{"formula": "Rh3Th7", "sg": "No. 186", "xc": "SCAN", "mean atomic volume [Å³ per atom]": 26.6, "experiment": "volume = 27.40 Å³/atom (diffraction)"}
{"formula": "K2Sn2S5", "sg": "C2/c", "xc": "BEEF-vdW", "mean atomic volume [Å³ per atom]": 28.1}
{"formula": "Ru2CeSi2", "sg": "No. 139", "xc": "BLYP", "mean atomic volume [Å³ per atom]": 18.2, "experiment": "volume = 17.15 Å³/atom (diffraction)"}
{"formula": "2MC-Sb5O7I", "xc": "optB88-vdW", "mean atomic volume [Å³ per atom]": 19.5, "experiment": "volume = 19.20 Å³/atom (diffraction)"}
{"formula": "cubic Laves phase Fe2Lu", "xc": "r²SCANh", "mean atomic volume [Å³ per atom]": 16.4}
{"formula": "YbB6", "sg": "No. 221", "xc": "r2SCAN", "mean atomic volume [Å³ per atom]": 10.0}
{"formula": "β-Cs2SO4", "xc": "LDA", "mean atomic volume [Å³ per atom]": 18.4, "experiment": "volume = 20.13 Å³/atom (diffraction)"}
{"formula": "B2 TiRu", "sg": "Pm-3m", "xc": "revTPSS", "mean atomic volume [Å³ per atom]": 14.2, "experiment": "volume = 14.42 Å³/atom (diffraction)"}
{"formula": "orthorhombic WBi2O6", "sg": "No. 29", "xc": "HSEsol", "mean atomic volume [Å³ per atom]": 13.5, "experiment": "volume = 13.53 Å³/atom (296 K, diffraction)"}
{"formula": "hcp Co", "xc": "vdW-DF3-opt2", "mean atomic volume [Å³ per atom]": 10.6, "experiment": "volume = 11.08 Å³/atom (diffraction)"}
{"formula": "CeN", "sg": "Fm-3m", "xc": "RPBE", "mean atomic volume [Å³ per atom]": 16.5, "experiment": "volume = 15.73 Å³/atom (diffraction)"}
{"formula": "zincblende CuCl", "xc": "r²SCANh", "mean atomic volume [Å³ per atom]": 19.4, "experiment": "volume = 19.90 Å³/atom (diffraction)"}
{"formula": "ZnLiPO4", "sg": "No. 9", "xc": "BLYP", "mean atomic volume [Å³ per atom]": 12.8, "experiment": "volume = 12.02 Å³/atom (diffraction)"}
{"formula": "cubic SnCs2Br6", "xc": "PBEsol", "mean atomic volume [Å³ per atom]": 35.0}
{"formula": "Zr5Sn3", "sg": "P63/mcm", "xc": "vdW-DF2", "mean atomic volume [Å³ per atom]": 24.3}
{"formula": "UB4", "sg": "No. 127", "xc": "AM05", "mean atomic volume [Å³ per atom]": 9.5, "experiment": "volume = 9.97 Å³/atom (diffraction)"}